alpha-LiFeO2-type lithium indate, biaxial ε∥ = +1.2%, (100) plane by HSE06@PBE => calculated band gap 3.23 eV [measured: unstrained LiInO2 (tetragonal, I41/amd): band gap 4.0 eV (powder, UV-vis diffuse reflectance)]
Ag2Pb3 (P-3m1) by PBE => calculated band gap 0.00 eV